Computed values

[DFT-PBEsol] hexagonal C2 Si1 Sn1 Ti4 (P-6m2, No. 187): average volume per atom = 13.6 A^3/atom
[DFT-r2SCAN] cubic Ge1 Li2 Mg1 (F-43m, No. 216): average volume per atom = 16.3 A^3/atom
[DFT-PBEsol] In5GaSb6 (P3m1): average volume per atom = 33.3 A^3/atom
[DFT-PBEsol] orthorhombic cadmium diphosphide, at a pressure of 2 GPa: average volume per atom = 22.1 A^3/atom [experimental value: CdP2 (Pna21) at ambient pressure: volume = 23.07 Å³/atom (diffraction)]
[PET-MAD-S 1.6 (machine-learned potential)] Rb2CdGeSe4 (I-4): average volume per atom = 32.3 A^3/atom
[DFT-HSE06] ZrSiS4 (I41/amd), at 4 GPa: average volume per atom = 20.2 A^3/atom
[DFT-r2SCAN] orthorhombic Mg3 S1 Se2 Te1 Zn1 (Amm2, No. 38): average volume per atom = 26.1 A^3/atom
[optPBE-vdW] monoclinic Hg1 Pb2 Se2 Te1 (Cm, No. 8): average volume per atom = 32.0 A^3/atom
[r²SCAN+rVV10] fct PtFe, +1.6% equibiaxial strain in (001) (remark: not the ground state): average volume per atom = 14.0 A^3/atom [experimental value: unstrained PtFe (P4/mmm): volume = 13.70 Å³/atom (diffraction)]
[DFT-r2SCAN] TiCoSi (P-62m), -4.5% biaxial strain in the (10-10) plane: average volume per atom = 12.1 A^3/atom
[DFT-r2SCAN] HfZr2Pd4As4 (Pm), +2.25% uniaxial strain along [001]: average volume per atom = 18.3 A^3/atom
[SevenNet-l3i5 (machine-learned potential)] orthorhombic Ca2 O6 Sn1 Zr1 (Pmm2, No. 25): average volume per atom = 14.2 A^3/atom